DFT results

PbSn3S8 [Cmmm] by PBE -> V/N 26 Å³ per atom
tetragonal rutile SnO2, -1.5% [100] uniaxial strain by PBE -> V/N 13 Å³ per atom; vs lab value: unstrained SnO2 (P42/mnm): volume 11.91 Å³/atom (diffraction)
trigonal MgZn7O8 [P3m1] by r²SCAN -> V/N 12 Å³ per atom
InP, (001)-plane biaxial strain: +1.5% by CHGNet 0.3.0 (machine-learned potential) -> V/N 27 Å³ per atom; vs lab value: unstrained InP (F-43m): volume 25.41 Å³/atom (diffraction)
cubic Cs2PtI6 [Fm-3m] by r²SCAN -> V/N 43 Å³ per atom; vs lab value: volume 40.73 Å³/atom (diffraction)
CuPt-ordered Ga2PAs by GFN1-xTB (tight binding) -> V/N 23 Å³ per atom
rock-salt ZrN [Fm-3m], +0.75% uniaxial strain along [001] by PET-OMAD-S (machine-learned potential) -> V/N 12 Å³ per atom; vs lab value: unstrained ZrN (Fm-3m): volume 11.99 Å³/atom (diffraction)
theta-TaN by PET-OMAD-S (machine-learned potential) -> V/N 11 Å³ per atom; vs lab value: volume 10.78 Å³/atom (diffraction)
Si2CGe [Cm], -3.6% biaxial strain in the (010) plane by GFN1-xTB (tight binding) -> V/N 15 Å³ per atom
rhombohedral Li2TaNbO6 [R3], (0001)-plane biaxial strain: +1.2% by PET-MAD-S 1.6 (machine-learned potential) -> V/N 11 Å³ per atom
Heusler MnFe2Al [Fm-3m] by PET-OMat-S (machine-learned potential) (remark: not the ground state) -> V/N 11 Å³ per atom
orthorhombic PdAuSn8 [C222], under an applied pressure of 8 GPa by PBEsol -> V/N 22 Å³ per atom
hexagonal TiTaC2 [P-6m2] by PBEsol -> V/N 12 Å³ per atom
cubic perovskite SrTiO3, -2% [001] uniaxial strain by PET-OMAD-S (machine-learned potential) -> V/N 12 Å³ per atom; vs lab value: unstrained SrTiO3 (Pm-3m): volume 11.91 Å³/atom (diffraction)
cubic PbCaTiZrO6 [F-43m] by PBE -> V/N 13 Å³ per atom
cubic PtTaRu2 [Fm-3m] by SCAN -> V/N 15 Å³ per atom
diamond-structure Pb by PW91 -> V/N 43 Å³ per atom; vs lab value: Pb (Fm-3m): volume 30.33 Å³/atom (diffraction)
rhombohedral LiBiBr6 [R-3] by WC -> V/N 29 Å³ per atom
monoclinic Ag4PdNiSn2 [Pm], (001)-plane biaxial strain: +2% by MACE-MPA-0 (machine-learned potential) -> V/N 18 Å³ per atom
monoclinic AgSbCl4 [C2/m] by rVV10 -> V/N 27 Å³ per atom
tetragonal GeSiO4 [I-4] by r²SCAN -> V/N 15 Å³ per atom
tetragonal Sr3TiMoO7 [I4mm], +1.6% [100] uniaxial strain by PET-OMat-S (machine-learned potential) -> V/N 14 Å³ per atom
tetragonal InNaO [P4/mmm], (001)-plane biaxial strain: -1.2% by PET-OMAD-S (machine-learned potential) -> V/N 16 Å³ per atom
rhombohedral NiAl [R-3m] by CHGNet 0.3.0 (machine-learned potential) -> V/N 13 Å³ per atom; vs lab value: NiAl (Pm-3m): volume 11.96 Å³/atom (diffraction)